DFT results

Compound; Space group; Case; experimental value; Functional; Remark; Result
CsCl-type RhAl; -; -; -; RPBE; -; volume 13.7 Å³/atom
Co7 Ir1; P-6m2; +3% (0001) biaxial strain, out-of-plane dimension fixed; -; PBEsol; -; "density of states within about 0.2 eV of the Fermi level 1.025 states/eV per atom; spin polarisation near the Fermi level -44.67 %; largest spin moment on one atom 1.808 μB; energy relative to the unstrained cell 33.70 meV/atom; mean in-plane stress, positive in tension 16.11 GPa"
Ag; Im-3m; -; -; MACE-MPA-0 (machine-learned potential); -; "elastic constant C11 76.20 GPa; elastic constant C12 81.24 GPa; elastic constant C44 56.65 GPa"
CaSrO4; I422; -; -; GW (G0W0@PBE); -; calculated smallest direct gap 5.409 eV
Ni1 Zr1; Pm-3m; -; -; PBEsol; -; "density of states within about 0.2 eV of the Fermi level 1.126 states/eV per atom; mean Fermi velocity 4.428 10⁵ m/s"
Bi2O2Se; R3m; -; Bi2O2Se (I4/mmm): hole mass = 2.41 m_e (single crystal, longitudinal, ARPES); rev-vdW-DF2; doubtful; hole mass (harmonic mean over directions) 0.396 m_e
In2 Pt1; Fm-3m; at 2 GPa; -; SevenNet-0 (machine-learned potential); -; lowest optical phonon at the zone centre (negative if imaginary) 112.2 cm⁻¹
AgCrS2; R3m; -1% uniaxial strain along [0001]; -; PBE+U; -; net magnetic moment 0.75 μB/atom
Ag3 Li1 O2; Ibam; -; -; PBE; -; mean electron effective mass 1.39 m_e
auricupride (AuCu3); -; at 12 GPa; AuCu3 (Pm-3m) at ambient pressure: volume = 13.08 Å³/atom (diffraction); r2SCAN; -; volume 12.3 Å³/atom
In1 O3 Y1; R32; -; -; MACE-MPA-0+D3(BJ) (machine-learned potential); -; "elastic constant C44 57.69 GPa; Poisson's ratio (Hill average) 0.334; longitudinal speed of sound in a polycrystal 6.111 km/s; transverse speed of sound in a polycrystal 3.049 km/s; elastic Debye temperature 423.0 K"
Mo2PtAg; Pmm2; +2% uniaxial strain along [001]; -; PBE; -; "density of states within about 0.2 eV of the Fermi level 0.624 states/eV per atom; mean Fermi velocity 3.704 10⁵ m/s; energy relative to the unstrained cell 5.066 meV/atom; uniaxial stress, positive in tension 5.052 GPa"